According to EAM (force field), NiPtAg6Cu8 (space group Pm, No. 6) has an isotropic shear modulus μ (Hill approximation) of 33.78 GPa, a VRH Young's modulus of 92.36 GPa, a highest Gamma-point phonon wavenumber of the calculated cell of 258.5 1/cm and a formation energy referenced to the R3m phases of PtAg3Cu4 and NiAg3Cu4 of 1.859 meV atom⁻¹.
According to MEAM (force field), TiCo (space group P4/mmm, No. 123) has an isotropic shear modulus μ (Hill approximation) of 110.5 GPa, a VRH Young's modulus of 274.3 GPa, a ν_H of 0.241, a v_L (polycrystal) of 6.747 km/s, a transverse acoustic velocity v_T in polycrystalline form of 3.942 km/s and a Debye temperature from elastic constants of 561.3 K. When TiCo (Pm-3m) is measured, the shear modulus is 54 GPa, the Young's modulus is 143 GPa and the Debye temperature is 400 K (from elastic constants, quoted from Siethoff).
According to PBE+D3(BJ), Cd3Br5Cl (space group Cm) has an isotropic shear modulus μ (Hill approximation) of 9.10 GPa, a VRH Young's modulus of 23.52 GPa, a highest Gamma-point phonon wavenumber of the calculated cell of 191.7 1/cm, a formation energy referenced to the R-3m phases of CdCl2 and CdBr2 of 1.514 meV atom⁻¹ and a ν_H of 0.292.
At the MACE-MPA-0+D3(BJ) (machine-learned potential) level, Al2InGaO6 (space group R3, No. 146) shows an isotropic shear modulus μ (Hill approximation) of 104.2 GPa, a VRH Young's modulus of 266.7 GPa, a stiffness matrix element C11 of 382.9 GPa, a stiffness matrix element C12 of 162.8 GPa, a stiffness matrix element C13 of 110.8 GPa and a stiffness matrix element C33 of 302.8 GPa.
At the DFT (PBE) level, B1 AlN shows an isotropic shear modulus μ (Hill approximation) of 213.4 GPa, a VRH Young's modulus of 498.7 GPa, a stiffness matrix element C11 of 419.5 GPa, a stiffness matrix element C12 of 166.4 GPa, a stiffness matrix element C44 of 302.8 GPa and a ν_H of 0.169. Experiment gives AlN (P63mc) a shear modulus of 130 GPa and a Poisson's ratio of 0.24 (ceramic, 298 K, hot-pressed). Experiment gives AlN (hexagonal, P63mc) a Young's modulus of 350 GPa (ceramic).
At the PET-OMat-S (machine-learned potential) level, PtPdGe2 (space group Pmc2_1, No. 26) shows an isotropic shear modulus μ (Hill approximation) of 46.65 GPa and a VRH Young's modulus of 125.2 GPa.
According to optB88-vdW, HfCl4 (space group P2/c, No. 13) has an isotropic shear modulus μ (Hill approximation) of 9.96 GPa and a VRH Young's modulus of 25.26 GPa.
According to MACE-MPA-0 (machine-learned potential), Ga4Al4N2As5P (space group Cm, No. 8) has an isotropic shear modulus μ (Hill approximation) of 33.82 GPa, a VRH Young's modulus of 88.37 GPa, a highest Gamma-point phonon wavenumber of the calculated cell of 501.6 1/cm, a formation energy referenced to the Cm phases of Ga2Al2NP3 and Ga2Al2NAs3 of 13.30 meV atom⁻¹, a ν_H of 0.306 and an estimated Vickers hardness (empirical correlation) of 5.107 GPa.
According to optB88-vdW, RbZnCl3 (space group P6_3/mmc, No. 194) has an isotropic shear modulus μ (Hill approximation) of 7.15 GPa, a VRH Young's modulus of 19.49 GPa, a stiffness matrix element C11 of 43.73 GPa, a stiffness matrix element C12 of 15.72 GPa, a stiffness matrix element C13 of 9.34 GPa and a stiffness matrix element C33 of 57.59 GPa.
According to PET-OMat-S (machine-learned potential), beta-Sn3N4 has an isotropic shear modulus μ (Hill approximation) of 29.66 GPa, a VRH Young's modulus of 81.61 GPa, a stiffness matrix element C11 of 148.2 GPa, a stiffness matrix element C12 of 99.39 GPa, a stiffness matrix element C13 of 64.47 GPa and a stiffness matrix element C33 of 240.3 GPa. In experiments on Sn3N4 (γ, spinel, Fd-3m), the shear modulus is 64 GPa (nanoindentation).
According to MACE-MPA-0 (machine-learned potential), TiMoPt2Ni2 (space group Cm, No. 8) has an isotropic shear modulus μ (Hill approximation) of 87.11 GPa and a VRH Young's modulus of 232.1 GPa.
At the MACE-MPA-0 (machine-learned potential) level, Fe2Co6PdPtNi6 (space group I4mm, No. 107) shows an isotropic shear modulus μ (Hill approximation) of 95.13 GPa, a VRH Young's modulus of 245.5 GPa, a highest Gamma-point phonon wavenumber of the calculated cell of 247.2 1/cm and a formation energy referenced to the P4mm phases of FeCo3PtNi3 and FeCo3PdNi3 of -1.340 meV atom⁻¹.